rhombohedral La₂FeSnO₆ (11-20) (space group R-3, no. 148) (thickness t = 11.6 Å) was studied in HSE06 (remark: not the ground state), where its net spin moment equals 0.30 μ_B/atom.

orthorhombic YIrSn (space group Pnma, no. 62) was studied in r2SCAN+SOC, where its average DOS within approximately ±0.4 eV of the Fermi level equals 0.514 states/eV per atom.

Within PBEsol, trigonal BaOsFeO₆ (11-20) (space group P312, no. 149) (thickness t = 7.6 Å) is found to have a max. atomic spin moment ms of 3.684 Bohr magnetons.

A Cr_Al center in cubic triiron aluminide (space group Fm-3m, no. 225) (1/8 substitution) was studied in r2SCAN (remark: doubtful), where its cell length a equals 5.776 Å, its average of the 8 shortest interatomic distances from the doping site equals 2.447 Å and its ΔV/V (per-atom volumes) equals -0.096 %.

Within HSE06, a Va_Zn[0] center (site 1 of 2) in monoclinic Cd₂HgZn₂S₅ (space group Cm, no. 8) (pure-element reservoirs, 30-atom supercell) (remark: doubtful: it includes the strain energy of another functional's geometry) is found to have a formation energy of 5.34 eV.

A Va_Ra[0] center in orthorhombic RaSr₃S₄ (space group Cmmm, no. 65) (32-atom supercell) was studied in PBEsol (remark: doubtful: the moment doesn't fit the electron count, so bands are partly filled on this k-mesh), where its net spin magnetic moment per cell equals 1.757 Bohr magnetons and its max. atomic spin moment ms equals 0.199 Bohr magnetons.

Within PBEsol, a Va_Zn[0] center (next to 4 Te) in orthorhombic CdZn₃Se₂Te₂ (space group Pmm2, no. 25) (32-atom supercell) is found to have a calculated width of the largest electronic gap close to EF of 0.735 eV and a calculated HOMO-LUMO energy gap ΔEHL of 0.000 eV.

An Ag_In center (site 1 of 2) in epsilon-indium(II) selenide (1/16 substitution) was studied in r2SCAN+D3(BJ) (remark: doubtful), where its energy of substitution equals 2.14 eV.

Within r2SCAN+rVV10, orthorhombic Sc₆IrCo₅ (010) (space group Cmmm, no. 65) (thickness t = 19.7 Å) is found to have a net spin moment of 0.16 μ_B/atom.

Within PBEsol, monoclinic americium diiodide (001) (space group P2₁/c, no. 14) (thickness t = 15.2 Å) is found to have an E_vac − E_VBM of 3.56 eV.

In the lab, Lu2Si2O7 (C2/m) shows a volume of 12.51 Å³/atom (293 K, diffraction). monoclinic lutetium disilicate (space group P2₁/c, no. 14) was studied in HSE06, where its average volume per atom equals 12.5 Å³/atom.

Within r2SCAN, trigonal Ba₆Pt₂Au (10-10) (space group P-31m, no. 162) (thickness t = 13.7 Å) is found to have an electron work function of 2.25 eV.

Within r2SCAN+D3(BJ), a P_Se center (next to 3 Ti) in trigonal TiSn₂S₂Se₄ (space group P-3m1, no. 164) (1/16 substitution) (remark: doubtful) is found to have an energy of substitution of 1.79 eV.

Within PBEsol, a Ta_Zn center in hexagonal zinc monoselenide (x_Ta = 6.25%) is found to have a net spin magnetic moment per cell of 2.926 Bohr magnetons and a max. atomic spin moment ms of 1.345 Bohr magnetons.

A neutral Pd vacancy (site 5 of 7) in PtPd14Bi (space group Amm2) (32-atom cell, from the pure elements) was studied in r2SCAN+rVV10+SOC (remark: doubtful: it includes the strain energy of another functional's geometry), where its formation energy equals 1.59 eV.

Within r2SCAN, orthorhombic Ca₂SiTe₂Se₂ (space group Cmmm, no. 65) is found to have an average volume per atom of 31.0 Å³/atom.

A Cd_Te[0] center (site 6 of 6) in trigonal CdHgTe₂ (space group P3m1, no. 156) (36-atom supercell) was studied in r2SCAN, where its average displacement of first-nearest-neighbor atoms away from the defect site equals 0.021 Å and its largest host-atom relaxation distance equals 0.386 Å.

Within PBEsol, tetragonal ZrTa₂Nb₃ (space group P4/mmm, no. 123) is found to have a B0 of 162 GPa.

Within PBEsol, a Pd_Mg[0] center in hexagonal Mg₂Sc₃Pd₃ (space group P6₃/mcm, no. 193) (32-atom supercell) is found to have an average DOS within approximately ±0.4 eV of the Fermi level of 0.752 states/eV per atom.

Within PBEsol, a (100) film of InGaN2 (about 8 Å thick ({11-20} on the underlying hexagonal axes), with Al for the outermost In) is found to have an E_vac − E_VBM of 5.58 eV.

Within SevenNet-0 (machine-learned potential), the (110) surface of RhPtNiAl3 (space group P4mm) (6.2 Å film) is found to have a surface energy γ of 1.27 J/m².

A Nb_Si center in beta1-trinickel silicide (1/8 substitution) was studied in PBEsol, where its energy of substitution equals 1.14 eV.

Within r2SCAN+D3(BJ)-ATM, trigonal CdZn₂S₃ (space group P31m, no. 157) is found to have a heat of formation of -0.95 eV atom⁻¹.

A Sb_Si center in tetragonal La₂Cr₂CSi₂ (space group I4/mmm, no. 139) (x_Sb = 25%) was studied in PBEsol, where its average DOS within approximately ±0.4 eV of the Fermi level equals 0.973 states/eV per atom.